DFT results

## Hf7O16Te (Pc)
r2SCAN results
E_f: -3.43 eV atom⁻¹

## alpha-O5SV
r2SCAN+U+rVV10 results
bulk elastic modulus: 62 GPa

## YMg7 (Cmcm), no spin
r2SCAN results
bulk elastic modulus: 42 GPa

## Ag2GeMgS4 (I-42m)
HSE06 results
calculated min. direct gap: 2.00 eV

## B2C6Ta7 (P63/mmc)
r2SCAN results
bulk elastic modulus: 335 GPa

## As2AuIn3Te2 (P-4m2)
r2SCAN results
E_f: -0.33 eV atom⁻¹

## Nb2O10Sr2TiTl2 (I4/mmm)
PBEsol results
V/N: 13.9 Å³/atom

## Cu3Mn(2 2 1) slab (Pm-3m)
r2SCAN results
surface energy per unit area: 1.64 J/m^2

## BiNaNi2Te2 (P63/mmc)
r2SCAN results
shear modulus: 27 GPa
modulus of elasticity: 68 GPa

## BaCa3Cu4N4 (P-42m)
r2SCAN results
calculated bandgap energy: 0.00 eV

## AlF6Rh (Imma)
r2SCAN results
density: 3.27 g/cc
energy relative to competing phases: 42 meV per atom
E_coh per atom: 4.59 eV atom⁻¹

## Ni2ZnSi (Fm-3m)
r2SCAN results
V/N: 11.1 Å³/atom

## Pd6TaZr (P63/mmc)
r2SCAN results
V/N: 15.6 Å³/atom

## Cu2NiSiS4 (Fmm2), (010) surface
r2SCAN results
surface energy per unit area: 0.64 J/m^2

## Hg2Y (P6/mmm), face: (0 0 1)
r2SCAN, with faces that a learned potential relaxed and DFT didn't results
nanoparticle formation energy ΔEf at a size of 5 nm, using slab models relaxed only with a machine-learned interatomic potential: -0.272 eV atom⁻¹

## CdMnPd2 (P2/m)
r2SCAN results
calculated bandgap energy: 0.00 eV

## BeN2Si (I-42d)
HSE06 results
V/N: 8.6 Å³/atom
lab value: BeN2Si (Pna21): volume 8.36 Å³/atom (diffraction)

## BiLaMg6O9 (P-1)
r2SCAN results
net magnetic moment μ: 0.00 μB per atom

## BaCu3KO6 (Cmcm)
r2SCAN+U results
bulk elastic modulus: 58 GPa

## O3-NaO2Sc
G0W0 with the Bethe-Salpeter equation (from r2SCAN) results
G0W0-BSE energy of the first direct exciton: 6.37 eV
calculated exciton binding energy Eb accounted for in the optical band gap: 1.24 eV

## AlOSnTaTi5(0 1 2) slab (Pmn21)
r2SCAN results
surface energy per unit area: 1.89 J/m^2

## AgMoO8TeV(1 0 -1) slab (P-1), on: cation
r2SCAN results
E_ads(H2O) on a metal or metalloid ion: -0.70 eV
E_ads(NH3) on a metal or metalloid ion: -1.02 eV
E_ads(H2O) − E_ads(NH3) on a metal or metalloid ion: 0.32 eV

## GeNb2O10Rb2Sr2 (I4mm)
r2SCAN results
calculated min. direct gap: 1.06 eV

## ordered Hf0.25Zr0.75C (Pm-3m)
PBEsol results
density: 8.24 g/cc
energy relative to competing phases: 3 meV per atom
D(EF): 0.15 per eV per atom

## ilmenite-type MnGeO3 (R-3)
r2SCAN+U results
density: 5.57 g/cc
energy relative to competing phases: -11 meV per atom
lab value: MnGeO3 (orthopyroxene, Pbca): density 4.777 g/cm³ (calculated from lattice constants, X-ray diffraction)

## Ag3F2 (P63/mmc)
r2SCAN+rVV10 results
E_f: -0.98 eV atom⁻¹

## Bi4Br9Ca12K3Se3 (Pm-3n)
r2SCAN results
density: 4.05 g/cc
E_coh per atom: 3.62 eV atom⁻¹

## beta-PdZn (P4/mmm)
r2SCAN results
net magnetic moment μ: 0.00 μB per atom

## TaRu (P2/m)
r2SCAN results
density: 14.83 g/cc
energy relative to competing phases: -42 meV per atom
E_coh per atom: 7.55 eV atom⁻¹
D(EF): 0.25 per eV per atom
lab value: TaRu (L1_0, P4/mmm): density 14.83 g/cm³

## Ga6Mg5O14 (Cmc21)
r2SCAN results
density: 4.13 g/cc
energy relative to competing phases: 136 meV per atom
E_coh per atom: 4.96 eV atom⁻¹

## Al10Co8Li5Na (P4mm)
PBEsol results
calculated bandgap energy: 0.00 eV

## CaO5Sn2(1 0 0) slab (Cmcm)
r2SCAN results
surface energy per unit area: 0.82 J/m^2